Simulation summary

At the r²SCAN level, potassium plumbate (space group P63/mcm) shows a theoretical E_gap of 1.7 eV.
At the r²SCAN level, Co3H (space group P63/mmc) shows a theoretical E_gap of 0.0 eV.
According to HSE06, RuBi3O7 (space group C2221) has a theoretical E_gap of 1.1 eV.
At the HSE06+D3 level, 4H-tin diselenide shows a theoretical E_gap of 0.9 eV. Experimentally, SnSe2 (1T layered hexagonal (trigonal), P-3m1) has a band gap of 1.0 eV (optical absorption).